Rb3K3Te2SSe3 (R3) was studied in r2SCAN, where its hole mass (harmonic mean over directions) equals 1.839 m_e, its highest zone-centre vibration of the computed cell equals 348.6 cm⁻¹ and its energy of mixing from RbKTeSe and RbKSSe in the P3m1 structure equals 6.601 meV/atom.
spinel Ge2SiN4 was studied in PBEsol (remark: without LO-TO splitting), where its highest zone-center phonon equals 856 cm-1.
Within PBEsol+DMFT, MoIr4Al3 (P4/mmm) is found to have a computed band gap of 0.00 eV.
SrPtGe3 (I4mm) (under uniaxial strain of +3.6% in the [001] direction) was studied in HSE06 (remark: without LO-TO splitting), where its highest zone-center phonon equals 215 cm-1.
Within HISS, NaCaLaF6 (P3) is found to have a volume of 13.3 Å³/atom.
Within MACE-MPA-0 (machine-learned potential), AuAg4 (Immm) is found to have a bulk modulus of 90 GPa.
Within PET-OMat-S+D3(BJ) (machine-learned potential), CuSiO3 (Pmma) (under uniaxial strain of +3% in the [010] direction) (remark: not the ground state) is found to have a volume of 11.7 Å³/atom. Experimentally, unstrained CuSiO3 (R-3) has a volume of 15.50 Å³/atom (diffraction).
RbK2TlI4 (P2/m) was studied in vdW-DF-cx (remark: doubtful), where its electron effective mass equals 0.51 m_e.
Within N12, AlPS2Se2 (C2) (remark: doubtful) is found to have a hole mass (harmonic mean over directions) of 1.363 m_e.
ordered GeTe1.5Se0.5 (Cm) was studied in optB88-vdW (remark: doubtful: it includes the strain energy of another functional's geometry), where its formation energy equals 0.00 eV/atom.
Li2Mg2SbBi (P4mm) was studied in HSE06, where its computed smallest direct gap equals 1.132 eV.
Within LDA, RbNaTa2O6 (Fm-3m) is found to have a volume of 12.4 Å³/atom.
Within evGW0@r2SCAN, ScAgO2 (P6_3/mmc) (at p = 12 GPa) is found to have a computed smallest direct gap of 4.201 eV.
Within PBEsol, NbNi (Pmma) (remark: without LO-TO splitting) is found to have a highest zone-center phonon of 250 cm-1.
ordered CaZn0.25Hg0.75As (P1) was studied in HSE06, where its energy of mixing from CaZnAs and CaHgAs in the C2/m structure equals -10.31 meV/atom.
Within r2SCAN, Mg3HgTe4 (P-43m) (at 2 GPa) is found to have a lattice constant a of 6.387 Å, a density of 4.995 g/cm³, a mean distance to the nearest neighbour of 2.758 Å, a shortest distance from Mg to its first shell of neighbours of 2.749 Å, a longest distance from Mg to its first shell of neighbours of 2.749 Å and a change in volume of -4.601 %.
Within PBEsol, LaLuNiCu (Amm2) is found to have a bulk modulus of 69 GPa.
Within LDA, Lu3Ag2Al (P-3m1) is found to have a density of states within about 0.2 eV of the Fermi level of 0.672 states/eV per atom.
Within r2SCAN, ordered CsLaZn0.5Cd0.5Te3 (Amm2) is found to have a mean electronic relative permittivity of 5.625 and a long-wavelength refractive index (mean over directions) of 2.372.
MnCN2 (R-3m) was studied in revPBE0, where its volume equals 11.9 Å³/atom.
Within GW (G0W0 from r2SCAN), ordered In0.25Al0.75P0.5Sb0.5 (P-4m2) (lattice parameters set to InGa3P2Sb2 values) is found to have a computed band gap of 1.83 eV.
Within PET-OMAD-S (machine-learned potential), AgBiSTe (R3m) is found to have a formation energy of -0.19 eV/atom.
Within r2SCAN, InSb-IV (Cmcm) (under uniaxial strain of +2.4% in the [001] direction) is found to have a density of states within about 0.4 eV of the Fermi level of 0.382 states/eV per atom and a uniaxial stress, positive in tension of 0.382 GPa.
MgPt2In (P4/mmm) was studied in LDA, where its volume equals 16.2 Å³/atom.